First-principles data

Compound	Symmetry	Case	Theory	Remark	Result	experimental value
SrCu₉Si₄ (101) surface	I4/mcm	-	r2SCAN	-	surface formation energy 1.48 J/m²	-
CePt₈	P3̄1m	neutral vacancy on the platinum sublattice (VPt), Pt-rich growth conditions	r2SCAN	-	E_f 0.15 eV	-
Pt2PdSi	Cmcm	(151) surface	r2SCAN	-	E_vac − EF 5.26 eV	-
Ag₁₆In₁₅CmSe₁₆S₁₆	P2	-	r2SCAN+rVV10	the magnetic order is undecided	maximum magnetic moment on an individual atom 6.65 Bohr magnetons; net magnetization 0.05 T; energy by which FM order is favored over the best competing order 0.0 meV per magnetic atom	-
delafossite YCuO₂	R3̄m	ion: O, by: vacancy, directions: 1	a learned potential (on structures that it relaxed and DFT didn't)	-	O vacancy migration barrier along the lowest-energy path (machine-learning potential) 0.65 eV	-
Y10Pt5Bi	Aea2	-	r2SCAN	-	formation energy -1.02 eV atom⁻¹	-
CuCoO2	P63/mmc	-	r2SCAN+U	-	magnetic moment per atom 0.00 μB per atom	-
barium bismuthate (BaBiO₃)	Pm	-	r2SCAN	-	volume per atom 16.6 A^3/atom	BaBiO3 (C2/m): volume = 16.35 Å³/atom (diffraction)
red zinc diphosphide	-	-	r2SCAN+rVV10	-	D_calc 3.62 g cm⁻³; ΔE vs. competing phases -108 meV/atom; cohesion energy 3.24 eV atom⁻¹	density = 3.51 g/cm³ (tetragonal)
Zr₂VW₂ReO₁₆	P1̄	-	r2SCAN+rVV10	-	calculated energy band gap 2.69 eV	-
Na2CaP2O7	P-1	(10-1) surface	r2SCAN	-	surface formation energy 0.63 J/m²	-
ordered Mg₀.₅Zn₀.₅GaAlTeSe₃	P3̄m1	-	r2SCAN+rVV10	-	D_calc 4.73 g cm⁻³; ΔE vs. competing phases 63 meV/atom; cohesion energy 3.55 eV atom⁻¹	-
Ti2TcFe	P4/mmm	(201) surface	r2SCAN	-	E_vac − EF 3.80 eV	-
Li₂SrGeTe₄	I4̄2m	-	r2SCAN+rVV10	-	bulk elastic modulus 30 GPa	-
LiAgF₄ (100) surface	I4/mcm	-	r2SCAN+rVV10	the crystal distorts in a learned potential	electron affinity χ from a semilocal functional 7.77 eV; ionisation energy I at the semilocal level 9.28 eV	-
Ni₅Ta₄O₁₅	P3̄	-	HSE06	-	calculated energy band gap 4.43 eV	-
La₃AsTe₃	P2₁3	-	r2SCAN+rVV10	-	volume per atom 30.8 A^3/atom	-
Cu₂NiSiS₄ (010) surface	Fmm2	-	r2SCAN	-	adsorption energy of intact H₂ (r²SCAN) -0.17 eV	-
Ni₂Sn	P6₃/mmc	-	RPBE	+2.40 eV on another face	energy of adsorption of O minus that of CO using the Hammer–Hansen–Nørskov revised PBE (RPBE) functional 2.17 eV	-
MgNiIn₄Al₄F₃₀ (001) surface	P1̄	-	HSE06, as a correction to r2SCAN+rVV10	about 0.5 eV less on a face of like energy; a learned potential puts a cut that couldn't be used 0.09 J/m² lower	HSE06 ionisation potential (IP) 12.36 eV; electron affinity χ calculated with HSE06 8.44 eV	-
AlSbSi₂As₈Te₆	R3	interstitial hydrogen atom (Hᵢ)	the study of a defect (r2SCAN+rVV10, against HSE06's band edges)	-	defect formation energy at mid-gap under the most favorable growth conditions 1.53 eV	-
kesterite Cu2ZnSiS4	I-4	-	HSE06	-	volume per atom 18.3 A^3/atom	Cu2ZnSiS4 (Pmn21): volume = 18.26 Å³/atom (296 K, diffraction)
AgTcO₃ (0001) surface	R3̄c	-	r2SCAN	-	E_vac − EF 5.07 eV	-
Ni₃Al₂Si₃ (0001) surface	R3m	-	the study of adsorption in the RPA (on RPBE's orbitals and structures)	-	RPA site-preference energy of CO (top minus best other site) -0.16 eV	-
FePd6Pt4Cd	P4/mmm	-	r2SCAN	-	volume per atom 15.2 A^3/atom	-
zinc orthotitanate (Zn₂TiO₄)	P4₁22	interstitial hydrogen atom (Hᵢ)	the study of a defect (r2SCAN, against HSE06's band edges, with one trapped carrier's self-interaction removed)	-	defect formation energy at mid-gap under the most favorable growth conditions 0.46 eV	-
ordered GeTe₀.₅Se₀.₅	Pmc2₁	-	r2SCAN+rVV10	-	G 17 GPa; modulus of elasticity in tension 42 GPa	-
YSn₂Ge (131) surface	Cmcm	-	r2SCAN	-	surface formation energy 0.80 J/m²	-
Na₄CaPbIn₂SeS₇	Pm	-	r2SCAN	-	D_calc 4.07 g cm⁻³; ΔE vs. competing phases 57 meV/atom; cohesion energy 3.47 eV atom⁻¹	-
WP₈O₁₄	R3̄m	-	r2SCAN	-	magnetic moment per atom 0.00 μB per atom	-
Ac₂MgHfTe₆	P2₁/c	-	r2SCAN+rVV10	-	formation energy -1.44 eV atom⁻¹	-
Rh₂ZnAl	Fm3̄m	-	r2SCAN	-	formation energy -0.86 eV atom⁻¹	-